Crystal	Symmetry	System	Method	Result	measured
(100)-oriented MoTaN surface	No. 129	4.6 Å thick	DFT (PBEsol)	electron work function 4.18 eV	-
NbSeTe	No. 187	Bi replacing Se (Bi_Se) (site 1 of 2), 1/12 substitution	PBE+D3(BJ)	a-axis lattice constant 3.494 angstrom; cell parameter along the c axis 26.53 angstrom; average distance from the dopant site to its 3 nearest neighbors 2.988 angstrom; volumetric strain based on volume per atom 0.489 %	-
(10-10)-oriented hcp Ti surface	-	7.6 Å thick	EAM (force field)	E_surf 1.36 J/m^2	Ti (P63/mmc): mean surface energy = 1.7 J/m²
WMo3S4Se4	No. 160	Sb replacing Se (Sb_Se) (next to 3 Mo), 1/8 substitution	SevenNet-l3i5+D3(BJ) (machine-learned potential)	substitution energy 1.35 eV	-
(001)-oriented bcc Fe surface	-	4.3 Å thick	PET-OMat-S (machine-learned potential)	E_surf 2.62 J/m^2	Fe (Im-3m): mean surface energy = 2.1 J/m² (generally measured just below the melting point)
Mo2S3Se	No. 12	-	DFT (r2SCAN)	computed bandgap energy 0.80 eV	Mo2S3Se (alloy, P63/mmc): optical gap = 1.79 eV (1 layer, photoluminescence)
(100)-oriented Au2Y3 surface	No. 127	12.1 Å thick	DFT (r2SCAN)	computed bandgap energy 0.00 eV	-
Ca3As2O8	No. 166	-	DFT (PBEsol)	⟨ε_∞⟩ 3.544; directionally averaged long-wavelength refractive index 1.883; birefringence (n_e − n_o) 0.017	-